1. Zn<sub>2</sub>CdMgSe<sub>4</sub> (space group Cm): DFT-r2SCAN lattice parameter a 13.70 Å, b lattice parameter 4.123 Å, unit-cell edge length c 7.199 Å
2. Ga<sub>5</sub>PtRh<sub>4</sub> (space group P4/mmm): DFT-r2SCAN lattice parameter a 2.926 Å, unit-cell edge length c 16.14 Å, density ρ 11.48 g cm⁻³, mean nearest-neighbour distance 2.611 Å, shortest interatomic distance d<sub>min</sub> 2.588 Å
3. PdNb<sub>2</sub> (space group Fmmm): DFT-r2SCAN lattice parameter a 3.598 Å, b lattice parameter 4.282 Å, unit-cell edge length c 13.06 Å, density ρ 9.645 g cm⁻³, mean nearest-neighbour distance 2.783 Å, shortest interatomic distance d<sub>min</sub> 2.783 Å
4. Pt5NiGeSi2 (space group C2): DFT-r2SCAN lattice parameter a 5.532 Å, b lattice parameter 5.532 Å, unit-cell edge length c 9.455 Å
5. NbTe4 (space group C2/c), Bi substituting for Nb, 1 in 6: DFT-PBEsol lattice parameter a 9.188 Å, b lattice parameter 9.217 Å, unit-cell edge length c 6.974 Å, doped-site bond distance d<sub>avg</sub>, averaged over the 8 nearest neighbours 3.133 Å, change in average atomic volume 3.083 %
6. YCu3Ga2 (space group Cmmm), Ag substituting for Cu (8-fold site), 1 in 18: DFT-r2SCAN lattice parameter a 5.186 Å, b lattice parameter 8.820 Å, unit-cell edge length c 4.106 Å, doped-site bond distance d<sub>avg</sub>, averaged over the 8 nearest neighbours 2.615 Å, change in average atomic volume 1.276 %
7. BaHgSe2 (space group Pmc21): DFT-HSE06 lattice parameter a 4.401 Å, b lattice parameter 15.06 Å, unit-cell edge length c 7.690 Å [experimental value: a = 4.358, b = 14.881, c = 7.59 Å (153 K, diffraction, on the paper's own axes)]
8. Hf6O (space group C2/m), S substituting for O, 1 in 4: DFT-r2SCAN lattice parameter a 5.584 Å, b lattice parameter 9.683 Å, unit-cell edge length c 5.180 Å, doped-site bond distance d<sub>avg</sub>, averaged over the 6 nearest neighbours 2.418 Å, change in average atomic volume 2.815 %
9. BiTl<sub>2</sub>ScS<sub>4</sub> (space group P2/m), point defect Cd<sub>Bi</sub>, 1 in every 4 substituted: DFT-r2SCAN lattice parameter a 6.908 Å, b lattice parameter 3.920 Å, unit-cell edge length c 7.655 Å, doped-site bond distance d<sub>avg</sub>, averaged over the 6 nearest neighbours 2.736 Å, change in average atomic volume -2.327 %
10. GaTa<sub>4</sub>GeC<sub>2</sub> (space group P-6m2), point defect Zr<sub>Ta</sub> (site 2 of 2), 1 in every 16 substituted: DFT-r2SCAN lattice parameter a 3.188 Å, unit-cell edge length c 12.99 Å, doped-site bond distance d<sub>avg</sub>, averaged over the 3 nearest neighbours 2.276 Å, change in average atomic volume 0.963 %
11. MnHf (space group Fd-3m), point defect Y<sub>Hf</sub>, 1 in every 12 substituted: DFT-r2SCAN (remark: doubtful: the cells may be in different spin or electronic states, so their differences needn't come from the stated change) lattice parameter a 12.01 Å, doped-site bond distance d<sub>avg</sub>, averaged over the 14 nearest neighbours 3.164 Å, change in average atomic volume 13.39 %
12. Hf5Pd3 (space group P4/mmm): DFT-r2SCAN lattice parameter a 3.266 Å, unit-cell edge length c 14.31 Å, density ρ 13.18 g cm⁻³, mean nearest-neighbour distance 2.870 Å, shortest interatomic distance d<sub>min</sub> 2.824 Å
13. Pd<sub>5</sub>Ti<sub>3</sub> (space group P4/mmm): DFT-r2SCAN lattice parameter a 3.275 Å, unit-cell edge length c 11.45 Å [experimental value: a = 3.263, c = 11.436 Å (tetragonal tP8)]
14. Ta<sub>2</sub>Cr<sub>2</sub>C<sub>3</sub> (space group C2/m): DFT-PBEsol lattice parameter a 10.29 Å, b lattice parameter 3.001 Å, unit-cell edge length c 5.117 Å, density ρ 11.18 g cm⁻³, mean nearest-neighbour distance 2.011 Å, angle β between the conventional lattice vectors a and c 109.2 deg
15. HgTe (space group C2): DFT-PBEsol lattice parameter a 7.824 Å, b lattice parameter 4.518 Å, unit-cell edge length c 10.16 Å, density ρ 9.099 g cm⁻³, mean nearest-neighbour distance 2.743 Å, average distance between Te and its 4 nearest neighbours 2.917 Å [experimental value: HgTe (F-43m): density 8.1 g/cm³]
16. In<sub>3</sub>Zn<sub>2</sub> (space group P6<sub>3</sub>/mmc): DFT-r2SCAN lattice parameter a 4.486 Å, unit-cell edge length c 12.90 Å
17. Pd2Au3Sn2 (space group C2/m): DFT-PBEsol lattice parameter a 9.226 Å, b lattice parameter 3.499 Å, unit-cell edge length c 7.724 Å, density ρ 13.88 g cm⁻³, mean nearest-neighbour distance 2.752 Å, angle β between the conventional lattice vectors a and c 92.46 deg
18. VMo4GeSi2 (space group C2/c), Al substituting for Ge, 1 in 4: DFT-r2SCAN lattice parameter a 10.84 Å, b lattice parameter 9.695 Å, unit-cell edge length c 4.840 Å, doped-site bond distance d<sub>avg</sub>, averaged over the 10 nearest neighbours 2.614 Å, change in average atomic volume 0.013 %
19. CaSiN2 (space group I-42d), Sb substituting for Si, 1 in 16: DFT-HSE06 lattice parameter a 5.238 Å, unit-cell edge length c 7.147 Å, doped-site bond distance d<sub>avg</sub>, averaged over the 4 nearest neighbours 2.068 Å, change in average atomic volume 2.360 %
20. CuInCrS4 (space group Imma), Fe substituting for Cu, 1 in 4: DFT-r2SCAN lattice parameter a 7.144 Å, b lattice parameter 7.289 Å, unit-cell edge length c 10.30 Å, doped-site bond distance d<sub>avg</sub>, averaged over the 4 nearest neighbours 2.286 Å, change in average atomic volume 0.933 %
21. chalcopyrite AlAgTe<sub>2</sub>, point defect Gd<sub>Ag</sub>, 1 in every 10 substituted: DFT-PBEsol lattice parameter a 6.351 Å, unit-cell edge length c 12.13 Å, doped-site bond distance d<sub>avg</sub>, averaged over the 4 nearest neighbours 2.992 Å, change in average atomic volume 2.405 %
22. n = 2 Ruddlesden–Popper Ti<sub>2</sub>Sr<sub>3</sub>O<sub>7</sub>, point defect W<sub>Ti</sub>, 1 in every 4 substituted: DFT-PBEsol lattice parameter a 3.906 Å, unit-cell edge length c 20.37 Å, doped-site bond distance d<sub>avg</sub>, averaged over the 6 nearest neighbours 1.956 Å, change in average atomic volume 1.385 %
23. CuInS2 (space group R3m): DFT-r2SCAN lattice parameter a 3.918 Å, unit-cell edge length c 19.17 Å
24. CaLaSe2 (space group I41/amd), S substituting for Se, 1 in 16: DFT-r2SCAN lattice parameter a 6.018 Å, unit-cell edge length c 12.01 Å, doped-site bond distance d<sub>avg</sub>, averaged over the 6 nearest neighbours 2.949 Å, change in average atomic volume -0.662 %
25. Al<sub>2</sub>Ti (space group C2/m), point defect Pb<sub>Ti</sub>, 1 in every 18 substituted: DFT-r2SCAN lattice parameter a 12.15 Å, b lattice parameter 3.940 Å, unit-cell edge length c 4.005 Å, doped-site bond distance d<sub>avg</sub>, averaged over the 12 nearest neighbours 2.915 Å, change in average atomic volume 1.700 %
26. TaWMoP3 (space group R3), V substituting for Ta, 1 in 4: DFT-r2SCAN lattice parameter a 5.629 Å, unit-cell edge length c 9.626 Å, doped-site bond distance d<sub>avg</sub>, averaged over the 6 nearest neighbours 2.417 Å, change in average atomic volume -1.319 %
27. Ga<sub>2</sub>AgRhLa (space group Cmme), point defect Li<sub>Ag</sub>, 1 in every 6 substituted: DFT-r2SCAN lattice parameter a 6.167 Å, b lattice parameter 6.183 Å, unit-cell edge length c 10.42 Å, doped-site bond distance d<sub>avg</sub>, averaged over the 5 nearest neighbours 2.506 Å, change in average atomic volume -0.653 %
28. ZnTi<sub>2</sub>N MAX phase, point defect Au<sub>Ti</sub>, 25% Au doping: DFT-r2SCAN lattice parameter a 3.046 Å, unit-cell edge length c 13.96 Å, doped-site bond distance d<sub>avg</sub>, averaged over the 3 nearest neighbours 2.630 Å, change in average atomic volume 7.852 %
29. In<sub>4</sub>Se<sub>3</sub>S (space group Pmm2), point defect Si<sub>In</sub> (site 4 of 4), 1 in every 16 substituted: r2SCAN+D3(BJ) lattice parameter a 3.969 Å, b lattice parameter 16.55 Å, unit-cell edge length c 6.950 Å, doped-site bond distance d<sub>avg</sub>, averaged over the 4 nearest neighbours 2.385 Å, change in average atomic volume -0.942 %
30. hexagonal WSi<sub>2</sub> (space group P6<sub>2</sub>22), point defect Sn<sub>Si</sub>, 16.7% Sn doping: DFT-r2SCAN lattice parameter a 4.721 Å, unit-cell edge length c 6.728 Å, doped-site bond distance d<sub>avg</sub>, averaged over the 10 nearest neighbours 2.723 Å, change in average atomic volume 8.017 %
31. Sb4Se3 (space group R-3m): r2SCAN+D3(BJ) lattice parameter a 4.117 Å, unit-cell edge length c 40.46 Å
32. ordered CdS0.25Se0.25Te0.5 (space group Amm2, orthorhombic): DFT-r2SCAN lattice parameter a 4.451 Å, b lattice parameter 8.905 Å, unit-cell edge length c 12.50 Å